Calculated properties

GeSeS (P2/m, monoclinic)
functional: LDA (VWN)
average DOS within approximately ±0.2 eV of the Fermi level: 0.156 states/eV per atom

Ti₂W₂CN (Imm2, orthorhombic)
functional: SG4
average DOS within approximately ±0.2 eV of the Fermi level: 0.647 states/eV per atom

D03 Fe3Ga (Fm-3m), at 4 GPa
functional: rMS-RPBEl
average DOS within approximately ±0.2 eV of the Fermi level: 1.029 states/eV per atom
Fermi-surface average of vF: 2.627 10⁵ m/s
electron spin polarization in an energy window around EF: -55.86 %
maximum site-projected spin moment: 2.376 Bohr magnetons
experiment: Fe3Ga (Fm-3m) at ambient pressure: ordered moment 2.5 μB (for Fe)

Ti₄WNi₃ (P4/mmm, tetragonal)
functional: PBEsol
average DOS within approximately ±0.2 eV of the Fermi level: 1.228 states/eV per atom
arithmetic mean of the Voigt and Reuss shear moduli: 53.30 GPa
VRH-averaged elastic modulus E: 145.3 GPa
c11: 240.9 GPa
c12: 162.8 GPa
c13: 141.6 GPa

Mo (Im-3m), +1.6% biaxial strain in the (110) plane
functional: r2SCAN
average DOS within approximately ±0.2 eV of the Fermi level: 0.576 states/eV per atom
Fermi-surface average of vF: 8.100 10⁵ m/s
intraband plasma frequency ωp (isotropic average): 8.493 eV
direction-averaged ρλ: 6.351 10⁻¹⁶ Ω m²
elastic strain energy: 10.84 meV atom⁻¹
average of the two in-plane principal stresses (tension taken as positive): 6.822 GPa
experiment: Mo (Im-3m): product of resistivity and mean free path 6.2 10⁻¹⁶ Ω m² (film, 295 K, by Fuchs' model, Fuchs-Sondheimer fit of resistivity against thickness); unstrained Mo (Im-3m): plasma energy 7.2 eV (295 K, Drude fit)

MnP-type nickel monosilicide (Pnma, orthorhombic), +1% [100] uniaxial strain
functional: r2SCAN
average DOS within approximately ±0.2 eV of the Fermi level: 0.238 states/eV per atom
elastic strain energy: 0.719 meV atom⁻¹
uniaxial tensile stress (negative in compression): 2.081 GPa

CaScSe₂ (P4/mmm, tetragonal)
functional: HSE06
average DOS within approximately ±0.2 eV of the Fermi level: 0.324 states/eV per atom
Fermi-surface average of vF: 6.689 10⁵ m/s

Zr4RhCu (Cmmm)
functional: optB86b-vdW
average DOS within approximately ±0.2 eV of the Fermi level: 0.582 states/eV per atom

Pd₂AuIn (P4/mmm, tetragonal)
functional: HSE12s
average DOS within approximately ±0.2 eV of the Fermi level: 0.172 states/eV per atom
Fermi-surface average of vF: 7.130 10⁵ m/s

PtAuZn (I4mm)
functional: HSE06
average DOS within approximately ±0.2 eV of the Fermi level: 0.221 states/eV per atom
Fermi-surface average of vF: 12.08 10⁵ m/s

Sc₆Al₂O (Fm-3m, cubic)
functional: r2SCAN+rVV10
average DOS within approximately ±0.2 eV of the Fermi level: 1.000 states/eV per atom

BaLiSn (P63/mmc)
functional: LDA
average DOS within approximately ±0.2 eV of the Fermi level: 1.277 states/eV per atom

Nb₄CN₃ (P2/m, monoclinic)
functional: HSE06
average DOS within approximately ±0.2 eV of the Fermi level: 0.271 states/eV per atom

RuAl₅ (P2/m, monoclinic)
functional: HSE06
average DOS within approximately ±0.2 eV of the Fermi level: 0.297 states/eV per atom

La₂PdZnAs₂O₂ (P-4m2, tetragonal), biaxial ε∥ = +0.8%, (110) plane
functional: PBEsol
average DOS within approximately ±0.2 eV of the Fermi level: 0.444 states/eV per atom
elastic strain energy: 0.972 meV atom⁻¹
average of the two in-plane principal stresses (tension taken as positive): 1.057 GPa

PdNiP (P-62m, hexagonal), fixed FeNiP cell
functional: LDA+SOC
average DOS within approximately ±0.2 eV of the Fermi level: 0.517 states/eV per atom